{"compound": "NiTi₂As₂O₁₀", "space_group": "P2₁/c", "method": "PBE+U", "magnetic moment per atom [μB per atom]": 0.13}
{"compound": "Al3GaO6", "space_group": "R3", "system": "at 4 GPa", "method": "HSEsol", "calculated VBM–CBM gap [eV]": 6.84, "experiment": "Al3GaO6 (alloy, R-3c): band gap = 7.88 eV (film, XPS energy-loss onset)"}